DFT results

Compound	Space group	System	experimental value	Theory	Remark	Result
B	Pnnm	-	-	strained cells' levels (r2SCAN, without spin-orbit coupling)	-	DP constant for holes 3.1 eV
Fe2Mg	Fd-3m	double counting: fixed, bands: r2scan, kelvin: 600, wavelength: 5000	-	r2SCAN+DMFT at 600 K with a fixed double counting	-	paramagnetic gap from the DMFT optics calculation 0.0 eV; reflectance at a wavelength of 5000 nm from dynamical mean-field theory 86 %; DMFT-calculated linear absorption coefficient for 5000 nm light 32.3 per μm; ratio of DMFT to DFT optical spectral weight up to 0.5 eV 92 %; share of incident solar energy absorbed by a flat surface in DMFT 34.3 %; DMFT-calculated visible light transmission (VLT) through a 10 nm metal layer 25 %
m-ZrO2	-	-	size of the birefringence = 0.07 (baddeleyite, single crystal, at 589 nm), refractive index = 2.13 (monoclinic, at 589 nm)	r2SCANh, of the electrons alone, at long wavelengths	-	optical anisotropy Δn 0.088; index of refraction 2.148
BeZr3N	Cmcm	-	-	r²SCAN	-	r2SCAN square-wire resistivity ρ (w = 8 nm, T = 300 K, any SOC correction included) 45.2 μΩ·cm; electron mean free time in the Drude model at 300 K 6.85 fs; electrical resistivity due to phonon scattering at 77 K in the Ziman approximation, using r2SCAN with any correction for spin-orbit interaction 8.68 μΩ·cm; r2SCAN plasma frequency 3.30 eV; d ln ρ_e-ph/dT at T = 300 K (r2SCAN, SOC-corrected where applicable) 0.389 % per K; resistivity anisotropy ρ_max/ρ_min (r2SCAN, with any spin-orbit correction) 3.14
Ba2Mg3F10	C2/m	-	-	HSE	-	calculated electronic band gap 9.48 eV
V3Na3O8	P-3	-	-	r2SCAN+U	-	V/N 12.5 Å³ per atom
In4SnS8	R3m	-	In4SnS8 (cubic, Fd-3m): optical gap = 2.08 eV (powder, 298 K, diffuse reflectance Tauc plot)	HSE	-	calculated electronic band gap 1.33 eV
Mn2SiO4	R-3	-	Mn2SiO4 (Pnma): volume = 11.62 Å³/atom (diffraction)	r²SCAN	-	V/N 13.4 Å³ per atom
FeTmO3	Pnma	-	-	HSE	4f levels left out	calculated electronic band gap 3.65 eV
Pd13Te3	Fd-3m	-	-	r²SCAN	-	width of the hyperbolic energy window 0.00 eV; C* value in CIELAB colour space 8; CIELAB lightness 78; color coordinate a* 3; colour coordinate b* 8; lowest plasma energy E_p over electric-field directions 3.68 eV
TlUO2(HSeO3)(SeO3)	P21/c	-	-	AMSET without the carriers' screening of phonons (r2SCAN's bands fitted to HSE06's, with spin-orbit coupling)	-	fraction of electron scattering due to polar phonons in the pure crystal at 900 K 87 %; ratio of the maximum n-type power factor along the best axis to the worst-axis power factor at the same carrier concentration (AMSET, 900 K) 9.6; AMSET-calculated best-axis power factor (PF) at 900 K, maximized over electron concentration 0.0 μW/(cm K²); electrical conductivity σ calculated with AMSET for 10¹⁹ cm⁻³ electron doping at 900 K 0.00 S/cm; μ_e (n = 10¹⁹ cm⁻³, 900 K, AMSET) 0.0 cm2/V·s
NiZrB4	Cmmm	-	-	r²SCAN	-	calculated electronic band gap 0.00 eV
CdSb2O6	P-31m	-	-	r2SCAN, averaged at 300 K, over all directions	-	average hole effective mass 4.35 m₀
PdIrB	Fdd2	-	-	r²SCAN	-	density ρ 13.83 g/cm^3; energy relative to competing phases -52 meV/atom; crystal binding energy relative to isolated atoms 6.11 eV atom⁻¹; DOS at E_F 0.405 per eV per atom
Ca3Nb6O11	P-3m1	-	-	r2SCAN+rVV10	-	net magnetic moment μ 0.00 μB/atom
Zn2TiON2	Cmc21	-	-	r²SCAN	-	V/N 11.9 Å³ per atom